Simulation summary

r2SCAN+rVV10 predicts that (O2)6Al12(F2)F46 (P-1) has a volume per atom of 11.8 Å³ per atom.
r2SCAN meta-GGA gives Ag2HfGeO5 (P-1, no. 2) a volume per atom of 16.2 Å³ per atom.
r2SCAN+rVV10 predicts that zirconium selenide (ZrSe4) (P2_1/m, no. 11) has a volume per atom of 25.3 Å³ per atom.
r2SCAN+rVV10 predicts that molybdenum manganese antimonide (MoMnSb2) (Pmc2_1, no. 26) has a volume per atom of 19.7 Å³ per atom.
r2SCAN+U predicts that Sr2NiO4 (I4/mmm) has a volume per atom of 12.9 Å³ per atom.
r2SCAN meta-GGA predicts that zinc scandium niobium nitride (ZnScNb2N5) (Cm, no. 8) has a volume per atom of 11.9 Å³ per atom.
r2SCAN meta-GGA predicts that beryllium zirconium oxide (BeZr2O5) (P2_1/c, no. 14) has a volume per atom of 10.9 Å³ per atom.
r2SCAN+U+rVV10 gives Bi2AlO5 (Pmc21) (no spin) a volume per atom of 13.3 Å³ per atom.
HSE06 hybrid DFT gives Ni3CoO4 (Cmmm) a volume per atom of 9.2 Å³ per atom.
r2SCAN meta-GGA gives yttrium nickel boride (YNiB) (P6_3/mmc, no. 194) (no spin) a volume per atom of 14.7 Å³ per atom.
r2SCAN meta-GGA gives B2S3 (boron trisulfide) (I2_13, no. 199) a volume per atom of 22.4 Å³ per atom. Measurements on B2S3 (P21/c) find a volume of 20.04 Å³/atom (diffraction).
r2SCAN+rVV10 gives lanthanum aluminum selenide (La2AlSe5) (P1, no. 1) a volume per atom of 26.6 Å³ per atom.
r2SCAN+rVV10 predicts that indium niobium telluride (InNbTe3) (P-1, no. 2) has a volume per atom of 31.1 Å³ per atom.
r2SCAN meta-GGA predicts that ZrSi2N4 (I-4) has a volume per atom of 11.8 Å³ per atom.
r2SCAN meta-GGA predicts that nickel indium carbide (NiIn4C2) (P-3, no. 147) has a volume per atom of 19.2 Å³ per atom.
r2SCAN+rVV10 predicts that Ca2SBr2 (R-3m, no. 166) has a volume per atom of 28.1 Å³ per atom.